DFT results

According to PET-OMAD-S (machine-learned potential), NbIr2Al (#123) has a formation energy from the elements of -0.76 eV/atom.
According to r²SCAN, TiS2 (I41/amd) has a formation energy from the elements of -1.35 eV/atom. Experimentally, TiS2 (α, P-3m1) has a formation enthalpy of -97.3 kcal/mol, or -1.41 eV/atom (298 K).
At the PET-OMAD-S (machine-learned potential) level, Hf3NbB8 (#191) shows a formation energy from the elements of -0.99 eV/atom.
At the r²SCAN level, MgZn3Te4 (#121) (remark: doubtful: it includes the strain energy of another functional's geometry) shows a formation energy from the elements of -0.68 eV/atom.
At the PBE level, lanthanum scandium oxide (#187) shows a formation energy from the elements of -3.14 eV/atom.
At the PBEsol level, LaGa2 (#191) shows a formation energy from the elements of -0.72 eV/atom. When it is measured, the formation enthalpy is -207 kJ/mol (298.15 K, liquid gallium solution calorimetry).
At the r²SCAN level, cadmium(II) selenide (#194) shows a formation energy from the elements of -0.61 eV/atom. In the lab, CdSe (P63mc) shows a formation enthalpy of -136 kJ/mol.
According to PBEsol, WMoC (I-4m2) has a formation energy from the elements of -0.10 eV/atom.
According to PBEsol, CaCuSe2 (#123) has a formation energy from the elements of -0.89 eV/atom.
According to LDA, InScN2 (P3m1) has a formation energy from the elements of -1.06 eV/atom.
At the PET-OMAD-S (machine-learned potential) level, CdAgSb (#216) shows a formation energy from the elements of 0.01 eV/atom.
At the PET-OMAD-S (machine-learned potential) level, Ba3SrCl8 (#221) shows a formation energy from the elements of -2.59 eV/atom.
At the r2SCAN+rVV10 level, TiWC (#160) shows a formation energy from the elements of -0.42 eV/atom.
According to LDA, Hf2Ir (#140) has a formation energy from the elements of -0.68 eV/atom.
According to r²SCAN, CaCu5-type LaCu5 has a formation energy from the elements of -0.14 eV/atom. Measurements on LaCu5 (P6/mmm) find a formation enthalpy of -75.7 kJ/mol, or -0.131 eV/atom (298 K).
According to PBEsol, LiNi2Si (#225) has a formation energy from the elements of -0.55 eV/atom.
At the AM05 level, ScAl2GaN4 (#166) (remark: doubtful: it includes the strain energy of another functional's geometry) shows a formation energy from the elements of -1.30 eV/atom.
According to r²SCAN, CsHgBr3 (#221) has a formation energy from the elements of -1.27 eV/atom.
According to PBEsol, AgCuAl (F-43m) has a formation energy from the elements of 0.10 eV/atom.
According to PET-OMAD-S (machine-learned potential), TiMo3 (Cmmm) has a formation energy from the elements of -0.06 eV/atom.
According to PBE, Ge3Si (#115) has a formation energy from the elements of 0.02 eV/atom.
At the PET-OMAD-S (machine-learned potential) level, Hf2TiC3 (Immm) shows a formation energy from the elements of -0.94 eV/atom.
According to PBEsol, HfWTiC3 (#156) has a formation energy from the elements of -0.65 eV/atom.
According to revPBE, Ag2Au (#166) has a formation energy from the elements of -0.03 eV/atom.